Simulation summary

Formula; Space group; lab value; Functional; Remark; Highest-frequency Γ mode without LO–TO splitting [cm⁻¹]
MoSe2; P31m; MoSe2 (bilayer, P63/mmc): highest zone-centre phonon = 354 cm⁻¹ (few layers, 2 layers, 4 K, near-resonant Raman); r2SCAN+rVV10; without LO-TO splitting; 341
LiTe₂Cl₃; C2/m; -; r2SCAN+D4; without LO-TO splitting; 349